First-principles data

## LiNbO3-type magnesium titanium trioxide
rigid-ion Morse (force field) results
mean atomic volume: 10 Å^3/atom
measured: MgTiO3 (R-3): volume = 10.25 Å³/atom (diffraction)

## HCrO₂ [Pm, No. 6], -1.2% uniaxial strain along [001]
SevenNet-l3i5 (machine-learned potential) results
mean atomic volume: 9 Å^3/atom
measured: unstrained HCrO2 (Pmn21): volume = 7.70 Å³/atom (diffraction)